DFT results

With LDA, we obtain for In₂GaSb₂As (P3m1) a volume of 29.9 Å³/atom. With PBE, we obtain for CuAu-type InGaAs₂ a density of 5.216 g/cm³, a mean distance to the nearest neighbour of 2.554 Å, a lattice constant a of 4.212 Å, a lattice constant c of 6.000 Å and a mean distance from the As site to its 4 nearest neighbours of 2.587 Å. With PBE+rVV10L, we obtain for Al (Fm-3m) a density of states within about 0.2 eV of the Fermi level of 0.382 states/eV per atom and a mean Fermi velocity of 14.81 10⁵ m/s. With PET-MAD-S 1.6 (machine-learned potential), we obtain for HfTi₇Si₈ (Pmmm) a formation energy of -0.52 eV/atom. With rev-vdW-DF2, we obtain for BSb (Fmm2) (remark: doubtful) a lattice constant b of 7.611 Å. Calculations on BaSrZr2O6 (Amm2) (+3% biaxial strain in the (100) plane) with PBEsol yield a longest distance from O to its first shell of neighbours of 2.229 Å and a strain normal to the (100) plane of -1.700 %. In the lab, unstrained PdCrO2 (delafossite, R-3m) shows an ordered moment of 2.2 μB (single crystal, for Cr, 2 K, single-crystal neutron diffraction). Calculations on PdCrO2 (C2/m) (-3% uniaxial strain along [010]) with revPBE yield a density of states within about 0.4 eV of the Fermi level of 0.298 states/eV per atom and a largest spin moment on one atom of 2.541 μB. Calculations on AgCuS (Cmcm) with PBE yield a longest distance from Ag to its first shell of neighbours of 2.440 Å. Calculations on cubic perovskite BaZrO₃ with SevenNet-0 (machine-learned potential) yield a lowest optical phonon at the zone centre (negative if imaginary) of 83.11 cm⁻¹. In experiments on S (Fddd), the volume is 25.76 Å³/atom (298 K, diffraction). With rSCAN, we obtain for S (P3₁21) a volume of 27.2 Å³/atom. With LDA, we obtain for AuCu2Sn (P-6m2) a density of states within about 0.2 eV of the Fermi level of 0.413 states/eV per atom and a mean Fermi velocity of 9.767 10⁵ m/s. Calculations on HfSi₃C₂Ge₂ (P3m1) (under 12 GPa) with LDA yield a density of states within about 0.2 eV of the Fermi level of 0.256 states/eV per atom. Calculations on WMoO₆ (Pm) ([100]–[010] shear strain: +2.25%) with rev-vdW-DF2 yield a mean distance to the nearest neighbour of 1.787 Å, a shortest distance from W to its first shell of neighbours of 1.713 Å and a longest distance from W to its first shell of neighbours of 2.037 Å. In the lab, Sc2Si2O7 (C2/m) shows a volume of 11.47 Å³/atom (diffraction). Calculations on thortveitite (Sc₂Si₂O₇) with PBE yield a volume of 11.8 Å³/atom. With PET-OMat-S (machine-learned potential), we obtain for GeSi₄C₅ (P3m1) a bulk modulus of 200 GPa. Calculations on Ba₃TaTi₂O₉ (Cmmm) with SevenNet-l3i5 (machine-learned potential) yield a lowest optical phonon at the zone centre (negative if imaginary) of -29.50 cm⁻¹.